Computed values

| formula | space group | system | functional | remark | result | experiment |
|---|---|---|---|---|---|---|
| Re | No. 194 | neutral single vacancy (site 1 of 2), 36-atom cell | DFT-PBE | - | density of states within about 0.4 eV of the Fermi energy 0.819 states/eV per atom | - |
| Nb₆P₇Ta | No. 187 | neutral Nb vacancy defect (site 2 of 3), 42-atom cell | DFT-PBE | doubtful | total magnetization of the cell 0.431 μ_B; maximum site-projected spin moment 0.116 μ_B | - |
| Cd₄S₂SeTe | No. 8 | (010)-oriented surface, 4.3 Å film | DFT-r2SCAN | - | surface energy per unit area 0.3 J m-2 | - |
| Al₂As₃In | No. 156 | (112̄0)-oriented surface, 4.2 Å film | DFT-PBE | - | E_vac − E_CBM 3.6 eV | - |
| Li3Au | Fm-3m | - | DFT-PBEsol | doubtful | a-axis length 6.211 angstrom | a = 6.302 Å (Fe3Al type (D0_3)) |
| InSbSe₃ | No. 160 | nanosheet, 2 layers | DFT-HSE06 | - | calculated minimum direct band gap 1.084 eV | bulk InSbSe3 (Pnma): band gap = 0.92 eV (optical measurement) |
| WMoN2 | Pnnm | - | PET-MAD-S 1.6 (machine-learned potential) | - | G_VRH 178.2 GPa; Young's modulus (Voigt–Reuss–Hill average) 452.4 GPa | - |
| IrPdSi₂ | No. 31 | (100)-oriented surface, 7.0 Å film | DFT-PBEsol | - | density of states within about 0.4 eV of the Fermi energy 0.426 states/eV per atom | - |
| NiO₆P₂ | No. 162 | - | DFT-r2SCAN | not the ground state | maximum site-projected spin moment 1.732 μ_B | - |
| Rb2PtC2 | P-3m1 | - | PET-OMat-S+D3(BJ) (machine-learned potential) | - | average volume per atom 26 Å³/atom | volume = 26.08 Å³/atom (diffraction) |
| Hf₃Si₂ | No. 127 | - | DFT-r2SCAN | - | a-axis length 6.991 angstrom; c lattice constant 3.659 angstrom; calculated density 10.99 g/cm³; mean distance to the closest neighbouring atom 2.618 angstrom; shortest interatomic contact 2.445 angstrom | a = 6.988, c = 3.675 Å (X-ray diffraction), density = 10.92 g/cm³ (U3Si2 type) |
| InAlS3 | R3c | Ge substituting for In, 1 in 6 | MACE-MPA-0 (machine-learned potential) | - | substitution energy E_sub 1.1 eV | - |
| Fe₂H₂TiZr | No. 38 | - | DFT-PBE | - | net spin moment 0.1 μB/atom | - |
| tetragonal perovskite HfO₃Sr | - | - | SevenNet-0 (machine-learned potential) | - | average volume per atom 14 Å³/atom | - |
| MgZnO2 | P3m1 | - | DFT-HSE06 | - | calculated minimum direct band gap 3.345 eV | MgZnO2 (alloy, P63mc): band gap = 4.5 eV (film) |
| ordered Ge₂.₅Si₀.₅N₄ | No. 166 | neutral N vacancy defect (next to 4 Ge), 28-atom cell, from the pure elements | SevenNet-l3i5 (machine-learned potential) | - | defect formation enthalpy ΔHf 2.0 eV | - |
| MoS₂Se₂Ti | No. 156 | S-site As (next to 3 Mo), 12.5% As | DFT (LDA) | - | density of states within about 0.4 eV of the Fermi energy 0.425 states/eV per atom | - |
| Al5P3Sb2 | I-4m2 | (100) surface, 8.1 Å film | HSE06+D3(BJ) | - | calculated electronic band gap 1.3 eV | - |
| rock-salt NaCl | Fm-3m | - | GW (G0W0 from PBE) | - | calculated electronic band gap 8.1 eV | band gap = 8.9 eV |
| GaAlO3 | P-1 | Pb substituting for Al, 1 in 6 | DFT-r2SCAN | - | total magnetization of the cell 0.987 μ_B; maximum site-projected spin moment 0.245 μ_B | - |
| Bi₂CdK₂Zn | No. 187 | (112̄0)-oriented surface, 9.6 Å film | DFT-r2SCAN | - | E_vac − E_CBM 3.1 eV | - |
| Na4Mg4Sb3P | Cm | - | DFT-PBEsol | - | average volume per atom 30 Å³/atom | - |
| CSeTa₂ | No. 187 | - | SevenNet-0 (machine-learned potential) | without LO-TO splitting | highest optical phonon frequency at Γ 361 cm^-1 | - |
| Hf₃N₄ | No. 220 | neutral Hf vacancy defect, 28-atom cell, N-rich | DFT (LDA) | doubtful: it includes the strain energy of another functional's geometry | defect formation enthalpy ΔHf 7.9 eV | - |
| Mo₃S₅SeTe₂W | No. 6 | - | SevenNet-l3i5+D3(BJ) (machine-learned potential) | - | average volume per atom 19 Å³/atom | - |
| AsMo | No. 109 | (110)-oriented surface, 4.7 Å film | DFT-PBE | - | density of states within about 0.2 eV of the Fermi energy 0.788 states/eV per atom | - |
| HfO₈SiZr₂ | No. 82 | neutral O vacancy defect (4-fold site), 24-atom cell, from the pure elements | DFT-PBEsol | - | defect formation enthalpy ΔHf 5.9 eV | - |
| GeHfO₈TiZr | No. 82 | - | DFT-PBEsol | - | E_form -3.1 eV atom⁻¹ | - |
| GeO₈SiSn₂ | No. 71 | - | DFT-PBEsol | - | average volume per atom 11 Å³/atom | - |
| TaAs | - | (100) film, about 9 Å thick, with Si for the outermost As | DFT-PBE | - | mean distance to the closest neighbouring atom 2.567 angstrom; separation of the outermost nuclei along the surface normal 6.985 angstrom; nearest-neighbor distance between a substituted site and the rest of the film 2.501 angstrom | - |
| Au₂BaO₄Pb | No. 12 | (010)-oriented surface, 3.8 Å film | DFT-PBE | - | mean distance to the closest neighbouring atom 2.086 angstrom; z_max − z_min of the slab's atomic positions 2.312 angstrom; shortest interatomic contact 1.992 angstrom | - |
| cubic BaCl₂ | No. 225 | neutral Cu at an interstitial site, 24-atom cell | DFT-r2SCAN | - | total magnetization of the cell 1 μ_B; maximum site-projected spin moment 0.263 μ_B | - |